First-principles data

nitrogen (C2221, no. 20), under 1 GPa by rev-vdW-DF2 => atomic volume 17.6 Å3/atom
Ba5 Cu1 Zn4 (P4/mmm, no. 123) by GGA-PBEsol => atomic volume 31.0 Å3/atom
O7 Pb1 Ti3 (P21/m, no. 11) by PET-OMat-S (machine-learned potential) => atomic volume 12.6 Å3/atom
LaAgGe2Al (I-4m2) by GGA-PBEsol => atomic volume 20.2 Å3/atom
chrome carbide (P4/mbm, no. 127) by PET-OMAD-S (machine-learned potential) => atomic volume 8.3 Å3/atom; vs experiment: Cr3C2 (Pnma): volume 8.98 Å³/atom (diffraction)
Rh1 Sn2 (Fm-3m, no. 225) by vdW-DF3-opt2 => atomic volume 21.4 Å3/atom; vs experiment: Rh1 Sn2 (I4/mcm): volume 19.37 Å³/atom (diffraction)
Ca3 In2 O6 (I4/mmm, no. 139) by MACE-MPA-0+D3(BJ) (machine-learned potential) => atomic volume 14.8 Å3/atom
Ag4 Ce1 In2 Y1 (P4/mmm, no. 123) by GGA-PBEsol => atomic volume 20.9 Å3/atom
AmO2 (I41/amd) by GGA-PBEsol => atomic volume 16.6 Å3/atom; vs experiment: AmO2 (Fm-3m): volume 12.95 Å³/atom (diffraction)
Cu1 Np1 O1 P1 (P4/nmm, no. 129), ε_[001] = +2.4%, uniaxial by GGA-PBEsol => atomic volume 14.0 Å3/atom; vs experiment: unstrained Cu1 Np1 O1 P1 (P4/nmm): volume 14.57 Å³/atom (100 K, diffraction)
Al2 O6 Pb1 Zr1 (P4/mmm, no. 123) by GGA-PBEsol => atomic volume 10.2 Å3/atom
Ag1 Al4 (R-3m, no. 166), ε_[1-100] = -2.4%, uniaxial by GGA-PBEsol => atomic volume 16.1 Å3/atom